Calculated properties

At the PET-OMat-S (machine-learned potential) level, BaTaP₂ (R-3m, no. 166) shows a lowest q = 0 optical phonon frequency ν_opt (minus sign if imaginary) of 73.12 1/cm. At the DD-PBE0 level, Ba₂Hg₄Si₃GeO₁₄ (Pm, no. 6) shows a theoretical Eg (direct) of 3.249 eV. At the RPA@r²SCAN level, MgTiIrGa (F-43m, no. 216) shows a heat of formation of -0.59 eV per atom. According to PBEsol+SOC, TiNi₇ (P-6m2, no. 187) (keeping the VNi₇ lattice) (remark: doubtful) has a mean density of states in a window of roughly ±0.2 eV centred on EF of 1.510 states/eV per atom. According to PET-OMat-S (machine-learned potential), Nb₄Ti₄Ru₄Al₃Ga (P-43m, no. 215) has a volume per atom of 15.8 Å³/atom. According to GW (G0W0@r²SCAN), Sr₂HfTiO₆ (P4/mmm, no. 123) (at 10 GPa) has an onset energy of strong light absorption (abs. coeff. 10/μm) of 5.143 eV, a R(589 nm) of 12.15 %, a refractive index at 589 nm of 2.070, a 589 nm extinction coefficient of 0.000, a refractive index at 193 nm of 2.191 and a 193 nm extinction coefficient of 1.176. According to PET-OMat-S (machine-learned potential), LuVNO (P4/mmm, no. 123) (biaxial ε∥ = +4.5%, (001) plane) has a strain energy of 53.42 meV per atom and a mean biaxial stress (tension positive) of 13.95 GPa. At the HSEsol level, NbMoAl₆ (P4/mmm, no. 123) (-3% strain applied along the [001] axis) shows a mean density of states in a window of roughly ±0.2 eV centred on EF of 0.312 states/eV per atom, a strain energy of 13.09 meV per atom and a σ_uniaxial (tensile > 0) of -8.838 GPa. According to DFT-HSE06, Ba₂SbGeAs (P2₁/m, no. 11) (keeping the Ba₂SbSnAs lattice) has a theoretical bandgap of 0.00 eV. According to DFT-r2SCAN, Zr2NbWN4 (C2/m) has a volume per atom of 11.2 Å³/atom. According to DFT-HSE06, Al₃B₄P₅As₂ (Imm2, no. 44) (biaxial ε∥ = -1.5%, (010) plane) has a theoretical bandgap of 0.16 eV. According to PET-OMat-S (machine-learned potential), NbCrF₆ (P4/mmm, no. 123) has an elastic stiffness c11 of 77.20 GPa, an elastic stiffness c12 of 64.61 GPa, an elastic stiffness c13 of 11.17 GPa, an elastic stiffness c33 of 231.4 GPa and an elastic stiffness c44 of 9.88 GPa. At the PET-OMAD-S (machine-learned potential) level, Mg₄SnSiO₈ (P3m1, no. 156) (-1% strain applied along the [1-100] axis) shows a volume per atom of 11.3 Å³/atom. At the HSE06+D3(BJ) level, C10H18Br2N4S2Sn (P-1) (at 6 GPa) shows a theoretical bandgap of 4.42 eV. At the LDA+U level, TlMnF₃ (Pm-3m, no. 221) (under uniaxial strain of +2% in the [001] direction, other dimensions fixed) shows a maximum site-projected spin moment of 4.518 μ_B. Experimentally, unstrained TlMnF3 (cubic perovskite, Pm-3m) has an ordered moment of 4.9 μB (for Mn, 4.2 K, neutron diffraction). At the DFT-r2SCAN level, Lu₂O₃ (Cmcm, no. 63) (biaxial ε∥ = -2%, (010) plane) shows an onset energy of strong light absorption (abs. coeff. 10/μm) of 4.368 eV, a R(589 nm) of 13.57 %, a refractive index at 589 nm of 2.167, a 589 nm extinction coefficient of 0.000, a refractive index at 193 nm of 2.568 and a 193 nm extinction coefficient of 0.437. Measurements on unstrained Lu2O3 (C, Ia-3) find a refractive index of 1.927 (at 589 nm). At the SevenNet-0 (machine-learned potential) level, Hf₅ZrS₂ (C2, no. 5) (remark: without LO-TO splitting) shows an ω_max(Γ) of 331 1/cm. At the WC level, MgZrS₂ (P6₃/mmc, no. 194) shows an electron effective mass m* of 0.55 m_0. At the DFT-PBEsol level, HfSn₃O₈ (P2, no. 3) (at 6 GPa) (remark: doubtful) shows a directionally averaged hole effective mass (harmonic mean) of 2.383 m_0. At the DFT-PBEsol level, PdNi₆Si₄ (P3m1, no. 156) (keeping the PdNi₆Ge₄ lattice) shows a mean density of states in a window of roughly ±0.4 eV centred on EF of 0.556 states/eV per atom. At the DFT-r2SCAN level, NbRu2Al (P4/mmm) (-1.5% biaxial strain in the (100) plane, other dimensions held) shows a mean density of states in a window of roughly ±0.2 eV centred on EF of 0.281 states/eV per atom, an average Fermi velocity of 4.818 10⁵ m/s, a strain energy of 12.74 meV per atom and a mean biaxial stress (tension positive) of -9.202 GPa. According to HSE06+D3, ScSiSe₃ (R-3, no. 148) (biaxial ε∥ = +3%, (0001) plane) has a theoretical Eg (direct) of 2.246 eV, a strain energy of 16.03 meV per atom and a mean biaxial stress (tension positive) of 3.370 GPa. At the DFT-PBEsol level, Ni₂SSe (P-4m2, no. 115) shows a mean density of states in a window of roughly ±0.4 eV centred on EF of 0.683 states/eV per atom. According to DFT-PBEsol, Cr₂MoVN₄ (P-6m2, no. 187) has a mean density of states in a window of roughly ±0.2 eV centred on EF of 0.498 states/eV per atom. At the DFT-HSE06 level, In2Al2NAs3 (Pmm2) (+2% uniaxial strain along [001], other dimensions held) shows a mean density of states in a window of roughly ±0.2 eV centred on EF of 0.015 states/eV per atom. According to DFT-PBEsol, La2Co2ZnCd (P-3m1) has a mean density of states in a window of roughly ±0.4 eV centred on EF of 0.967 states/eV per atom. At the DFT-r2SCAN level, Ca₄As₂HBr (R-3m, no. 166) shows a θD^el of 267.5 K. At the SevenNet-0 (machine-learned potential) level, V₂NbCu₃ (P4/mmm, no. 123) (keeping the V₂NbIr₃ lattice) shows an elastic stiffness c11 of 107.4 GPa, an elastic stiffness c12 of 101.2 GPa, an elastic stiffness c13 of 114.2 GPa, an elastic stiffness c33 of 125.2 GPa and an elastic stiffness c44 of 83.13 GPa. According to DSH, cinnabar-type HgO (biaxial ε∥ = +0.75%, (10-10) plane) has a theoretical bandgap of 3.29 eV. As measured, unstrained HgO (Pnma) has a band gap of 2.15 eV (300 K). At the DFT-PBEsol level, Hf₅Ti₃Cr₆ (Pm, no. 6) shows a heat of formation of 0.11 eV per atom. According to DFT-PBEsol, BaFBr (P4/nmm, no. 129) (keeping the BaFCl lattice) has a lowest q = 0 optical phonon frequency ν_opt (minus sign if imaginary) of 78.33 1/cm, an average ε∞ of 3.539, a directionally averaged long-wavelength refractive index of 1.881 and a Δn (ne − no) of -0.025. Experimentally, unstrained BaFBr (P4/nmm) has a refractive index of 1.738 (powder, at 589 nm, in the basal plane, grain immersion in white light). According to r²SCAN+D3(BJ), CdSn₂O₃ (P4mm, no. 99) has a heat of formation of -1.21 eV per atom.